DFT results

## rock salt ZrN (Fm-3m)
r2SCAN meta-GGA results
density of states within about 0.2 eV of the Fermi energy: 0.327 states/eV per atom
Fermi velocity averaged over the Fermi surface: 10.39 10⁵ m/s
VRH shear modulus G: 157.6 GPa
Hill-averaged Young's modulus: 394.4 GPa
elastic stiffness constant C<sub>11</sub>: 562.3 GPa
elastic stiffness constant C<sub>12</sub>: 115.6 GPa
lab value: shear modulus 157 GPa (cubic rocksalt), Young's modulus 510 GPa (fcc), C11 471 GPa (rock salt), C12 88 GPa (295 K, neutron scattering)

## Mn<sub>2</sub>FePtZn<sub>4</sub> (Pmmm), -1% uniaxial strain along [100]
GGA-PBEsol results
density of states within about 0.2 eV of the Fermi energy: 0.629 states/eV per atom
spin polarization ratio near the Fermi energy: -48.62 %
largest atomic spin magnetic moment: 3.148 Bohr magnetons
elastic strain energy: 0.523 meV atom⁻¹
uniaxial stress (tension positive): -1.561 GPa

## HfZrSe<sub>2</sub>Te<sub>2</sub> (P-3m1)
r2SCAN+D3(BJ) results
density of states within about 0.2 eV of the Fermi energy: 0.210 states/eV per atom

## Y<sub>2</sub>Ni<sub>3</sub>PCl (R3m), +1% uniaxial strain along [0001]
DFT-LDA results
density of states within about 0.2 eV of the Fermi energy: 0.509 states/eV per atom

## SnGeTe4 (P-3m1)
DFT-LDA results
remark: doubtful
density of states within about 0.2 eV of the Fermi energy: 0.716 states/eV per atom

## MoCrSi2 (P21), +0.8% biaxial strain in the (100) plane
r2SCAN meta-GGA results
density of states within about 0.2 eV of the Fermi energy: 0.837 states/eV per atom
elastic strain energy: 2.404 meV atom⁻¹
mean biaxial stress (tension positive): 3.413 GPa

## hcp Tl
r2SCAN meta-GGA results
density of states within about 0.2 eV of the Fermi energy: 0.408 states/eV per atom

## fcc Pd
revPBE results
density of states within about 0.2 eV of the Fermi energy: 2.115 states/eV per atom
Fermi velocity averaged over the Fermi surface: 2.971 10⁵ m/s

## Sb<sub>2</sub>B<sub>3</sub>N<sub>5</sub> (R3m), at 5 GPa
GGA-PBEsol results
density of states within about 0.2 eV of the Fermi energy: 0.255 states/eV per atom

## Fe<sub>5</sub>Pd<sub>3</sub>Pt<sub>2</sub> (R-3m)
GGA-PBE results
density of states within about 0.2 eV of the Fermi energy: 1.202 states/eV per atom
spin polarization ratio near the Fermi energy: -77.91 %
largest atomic spin magnetic moment: 3.107 Bohr magnetons

## BiRuFe<sub>2</sub>O<sub>6</sub> (R3), at 5 GPa
SCAN results
remark: not the ground state
density of states within about 0.2 eV of the Fermi energy: 0.321 states/eV per atom
spin polarization ratio near the Fermi energy: -99.93 %
largest atomic spin magnetic moment: 3.902 Bohr magnetons

## YRuBi (F-43m)
vdW-DF2 results
density of states within about 0.2 eV of the Fermi energy: 1.426 states/eV per atom
Fermi velocity averaged over the Fermi surface: 2.912 10⁵ m/s
VRH shear modulus G: 26.17 GPa
Hill-averaged Young's modulus: 70.01 GPa
elastic stiffness constant C<sub>11</sub>: 114.2 GPa
elastic stiffness constant C<sub>12</sub>: 50.69 GPa

## PtCuGa<sub>2</sub> (P4/mmm)
GGA-PBE results
density of states within about 0.2 eV of the Fermi energy: 0.307 states/eV per atom
Fermi velocity averaged over the Fermi surface: 7.909 10⁵ m/s

## fcc Au
GGA-PBEsol results
density of states within about 0.2 eV of the Fermi energy: 0.284 states/eV per atom
Fermi velocity averaged over the Fermi surface: 13.37 10⁵ m/s
VRH shear modulus G: 23.71 GPa
Hill-averaged Young's modulus: 68.05 GPa
elastic stiffness constant C<sub>44</sub>: 35.08 GPa
v<sub>t</sub> (polycrystal): 1.110 km/s
lab value: shear modulus 27 GPa (fcc), Young's modulus 82.7 GPa (wrought), C44 42 GPa (cubic, single crystal, 296.5 K), transverse speed of sound 1.2 km/s (polycrystal, 295 K)

## Fe (Fm-3m)
DFT-LDA results
density of states within about 0.2 eV of the Fermi energy: 1.569 states/eV per atom
Fermi velocity averaged over the Fermi surface: 3.890 10⁵ m/s
VRH shear modulus G: 200.6 GPa
Hill-averaged Young's modulus: 504.0 GPa
lab value: Fe (Im-3m): shear modulus 80 GPa (99.9+% purity), Young's modulus 210 GPa (welded)

## RuNiAg (Fmm2), on the lattice of RuNiCu
AM05 results
density of states within about 0.2 eV of the Fermi energy: 1.338 states/eV per atom
Fermi velocity averaged over the Fermi surface: 2.739 10⁵ m/s

## LaPt3B (P6/mmm)
PW91 results
density of states within about 0.2 eV of the Fermi energy: 0.438 states/eV per atom

## Ni<sub>3</sub>Au<sub>3</sub>Sn<sub>2</sub> (Amm2), on the lattice of Ni3Cu3Sn2
vdW-DF-cx results
density of states within about 0.2 eV of the Fermi energy: 0.496 states/eV per atom

## RuNiAl<sub>4</sub> (R-3m), on the lattice of RuNiSi4
GGA-PBE results
density of states within about 0.2 eV of the Fermi energy: 0.513 states/eV per atom

## Ta<sub>2</sub>CSi (Pmmn), at 3 GPa
r2SCAN meta-GGA results
density of states within about 0.2 eV of the Fermi energy: 0.460 states/eV per atom

## MnFe<sub>3</sub>PdNi<sub>3</sub> (P4mm), -1% uniaxial strain along [110]
GGA-PBE results
density of states within about 0.2 eV of the Fermi energy: 0.752 states/eV per atom
spin polarization ratio near the Fermi energy: -51.35 %
largest atomic spin magnetic moment: 3.462 Bohr magnetons
elastic strain energy: 0.484 meV atom⁻¹
uniaxial stress (tension positive): -1.174 GPa

## TiWGe (P-62m), at 3 GPa
SCAN results
density of states within about 0.2 eV of the Fermi energy: 0.778 states/eV per atom

## Ba3Al3SiGe2 (R32), +3% biaxial strain in the (0001) plane
SCAN results
density of states within about 0.2 eV of the Fermi energy: 0.517 states/eV per atom

## NbMoN<sub>2</sub> (P-6m2)
optB88-vdW results
density of states within about 0.2 eV of the Fermi energy: 0.475 states/eV per atom
Fermi velocity averaged over the Fermi surface: 4.593 10⁵ m/s

## CdCoO2 (R-3m), -3.6% biaxial strain in the (11-20) plane
r2SCAN meta-GGA results
density of states within about 0.2 eV of the Fermi energy: 0.028 states/eV per atom
spin polarization ratio near the Fermi energy: -70.70 %
largest atomic spin magnetic moment: 2.520 Bohr magnetons

## Ti<sub>3</sub>CrCN<sub>3</sub> (Cm), -2% uniaxial strain along [001]
r2SCAN meta-GGA results
density of states within about 0.2 eV of the Fermi energy: 0.285 states/eV per atom
spin polarization ratio near the Fermi energy: -34.82 %
largest atomic spin magnetic moment: 2.043 Bohr magnetons
elastic strain energy: 5.780 meV atom⁻¹
uniaxial stress (tension positive): -9.918 GPa

## Ir<sub>2</sub>Pd (I4/mmm), -3% uniaxial strain along [001]
GGA-PBEsol results
density of states within about 0.2 eV of the Fermi energy: 1.256 states/eV per atom

## CuGe<sub>2</sub>SnO<sub>5</sub> (P3m1), +1% biaxial strain in the (0001) plane
DFT-LDA results
density of states within about 0.2 eV of the Fermi energy: 0.262 states/eV per atom
spin polarization ratio near the Fermi energy: -48.26 %
largest atomic spin magnetic moment: 0.163 Bohr magnetons

## W<sub>2</sub>IrPt (Pmm2), -2.25% biaxial strain in the (100) plane
MS2 results
density of states within about 0.2 eV of the Fermi energy: 0.506 states/eV per atom
Fermi velocity averaged over the Fermi surface: 4.939 10⁵ m/s

## Fe<sub>3</sub>CoB<sub>2</sub> (Fmm2), +2.4% uniaxial strain along [010], other dimensions held
GGA-PBE results
density of states within about 0.2 eV of the Fermi energy: 0.775 states/eV per atom
spin polarization ratio near the Fermi energy: -23.20 %
largest atomic spin magnetic moment: 2.056 Bohr magnetons
elastic strain energy: 6.623 meV atom⁻¹
uniaxial stress (tension positive): 9.094 GPa

## ScTe (P6<sub>3</sub>/mmc), started as P63/mmc
GGA-PBE results
density of states within about 0.2 eV of the Fermi energy: 0.530 states/eV per atom

## Heusler LiAg2Sn (Fm-3m)
SCAN results
density of states within about 0.2 eV of the Fermi energy: 0.225 states/eV per atom
Fermi velocity averaged over the Fermi surface: 12.34 10⁵ m/s